Simulation summary

Crystal  Symmetry  System  Theory  Remark  Result  experimental value
LaCoC  P42/mmc  neutral antisite C on the Co sublattice (CCo), 24-atom supercell, elemental reference states  r²SCAN+rVV10  doubtful  defect formation energy -0.22 eV  -
Ca4Al2N  I41/amd  -  PBEsol  -  elastic constant C33 75.87 GPa; elastic constant C44 40.72 GPa; Poisson's ratio (Hill average) 0.206; longitudinal speed of sound in a polycrystal 6.452 km/s; transverse speed of sound in a polycrystal 3.926 km/s; elastic Debye temperature 452.3 K  -
LuAlSi  Cmcm  (110) surface, 14.7 Å film  HISS+SOC  -  work function 4.31 eV  -
Au7AgGa2Sb2  I4/mmm  neutral Au vacancy (VAu) (12-fold site), cell size N_atoms = 24  HSE06  -  density of states within about 0.4 eV of the Fermi level 0.368 states/eV per atom  -
Cu2GeS3 (copper germanium sulphide)  Imm2  Br on the S site (BrS) (next to 2 Cu and 2 Ge), on 1 of 15 sublattice sites  PBEsol  -  substitution energy 0.88 eV  -
LaSi (lanthanum monosilicide)  P21/m  -  HSE06  -  volume 25.7 Å³ per atom  LaSi (Pnma): volume = 25.16 Å³/atom (diffraction)
AuCu2Sn3  R-3  (11-20)-oriented surface, 3.6 Å thick film  PBEsol  -  surface energy 0.74 J/m²  -
LaPdPb  P-62m  (10-10)-oriented surface, 20.1 Å thick film  r²SCAN  -  surface energy 1.02 J/m²  -
Ca5Pt2  P-1  Y on the Ca site (YCa) (10-fold site), on 1 of 20 sublattice sites  PBEsol  -  substitution energy -0.01 eV  -
α-gallia  -  -  HSE06@PBE  -  calculated band gap 4.42 eV  band gap = 5.1 eV (α, corundum)
Ir4Rh3  I4/mmm  (101) surface, 8.0 Å film  PBEsol  -  density of states within about 0.2 eV of the Fermi level 1.384 states/eV per atom  -
Hf3W3C4Si2  P3m1  Nb on the Hf site (NbHf) (site 2 of 3), 11.1% Nb doping  PBEsol  -  density of states within about 0.4 eV of the Fermi level 0.431 states/eV per atom  -